First-principles data

- tetragonal BaSrGa2Al2 in P4mm, No. 99, neutral Ga vacancy (site 1 of 2), supercell of 24 atoms: hybrid DFT (HSE06) density of states N(E) averaged over approximately EF ± 0.4 eV 0.364 states/eV per atom
- tetragonal SrGaAlSe4 in P4/nbm, No. 125: DFT-PBEsol E_form -1.15 eV per atom
- trigonal RaCa2Sb2 in P-3m1, No. 164: N12 E_form -0.79 eV per atom
- monoclinic Ca8Mg2Rh(001) in C2/m, No. 12, 6.7 Å slab: DFT-PBEsol surface formation energy 0.54 J m-2
- orthorhombic Ti3GaO(110) in Cmcm, No. 63, 8.9 Å slab: DFT (r2SCAN) workfunction 3.61 eV
- monoclinic In4P2AsSb in Cm, No. 8, neutral interstitial Cu atom, supercell of 32 atoms: PBEsol+D3(BJ) calculated electronic gap between occupied and empty levels 0.000 eV
- alpha-TiCr2, Ca atom occupying a Ti lattice site, 1 of 8 replaced: r²SCAN+rVV10 (remark: doubtful: it includes the strain energy of another functional's geometry) substitution energy 4.28 eV
- tetragonal MgLaAgSi2 in I-4m2, No. 119, neutral Ag-on-La antisite, supercell of 25 atoms: DFT (r2SCAN) mean outward relaxation of the nearest neighbours around the defect -0.008 Å, max. displacement of host atoms 0.177 Å
- trigonal Ba2H2O2ClI in P3m1, No. 156, S atom occupying a Cl lattice site, 1 of 4 replaced: DFT (r2SCAN) total magnetic moment per cell 0.996 μB, largest single-site spin moment (m_max) 0.424 μB
- tetragonal MnAu4Ag in P4/mmm, No. 123: DFT-PBEsol (remark: not the ground state) E_form -0.02 eV per atom
- Hf3TiSe8 in R-3m, neutral Se interstitial, 24-atom cell, from the pure elements: rev-vdW-DF2 (remark: doubtful: the cell, or its vacuum, may be too small for this result) E_form 1.44 eV
- MgNi2Si2 in I4/mmm, (100) surface, 7.6 Å film: DFT (r2SCAN) workfunction 4.67 eV
- tetragonal NbCo2Al3 in P4/mmm, No. 123, neutral Al vacancy (4-fold site), supercell of 24 atoms: HISS density of states N(E) averaged over approximately EF ± 0.4 eV 0.242 states/eV per atom
- monoclinic MgCdZn4O6 in Pm, No. 6: DFT (r2SCAN) unit cell dimension a 5.668 Å, unit cell dimension b 3.270 Å, c-axis length 8.068 Å
- Pb2CdS3 in Imm2, (100) surface, 6.3 Å film: DFT (r2SCAN) average nearest-neighbor distance ⟨dNN⟩ 2.714 Å, distance between the top and bottom atomic planes of the slab 4.041 Å, smallest interatomic separation 2.571 Å
- trigonal NbS in P3m1, No. 156, Al atom occupying a Nb lattice site, 1 of 18 replaced: DFT (r2SCAN) unit cell dimension a 3.297 Å, c-axis length 3.317 Å, average bond length at the dopant site (6 nearest neighbors) 2.487 Å, atomic volume change ΔΩ/Ω0 0.085 %
- monoclinic Hf2NiGeSi(010) in C2/m, No. 12, 7.7 Å slab: r²SCAN+rVV10 workfunction 4.47 eV
- Sr3V2O8 in R-3m: hybrid DFT (HSE06) calculated largest energy gap near the Fermi level 5.241 eV, calculated electronic gap between occupied and empty levels 5.241 eV [expt.: band gap 3.75 eV (powder, UV-vis diffuse reflectance)]
- tetragonal Sc4Zr5(100) in I4/mmm, No. 139, 9.5 Å slab: hybrid DFT (HSE06) (remark: doubtful: it includes the strain energy of another functional's geometry) surface formation energy 1.64 J m-2
- monoclinic PdAu2Sn2Sb2(110) in C2/m, No. 12, 7.9 Å slab: HISS+SOC calculated bandgap energy 0.00 eV
- Sr4Sn4O11 in Pm: r²SCAN+rVV10 calculated largest energy gap near the Fermi level 0.828 eV, calculated electronic gap between occupied and empty levels 0.389 eV
- trigonal MgLaCuP2 in P3m1, No. 156: hybrid DFT (HSE06) calculated bandgap energy 1.14 eV
- Cs2NaAlF6 in Fm-3m: PBE0-1/3 calculated largest energy gap near the Fermi level 10.91 eV, calculated electronic gap between occupied and empty levels 10.91 eV
- trigonal Ta2Mo(11-20) in P-3m1, No. 164, 9.1 Å slab: MACE-MPA-0 (machine-learned potential) surface formation energy 2.55 J m-2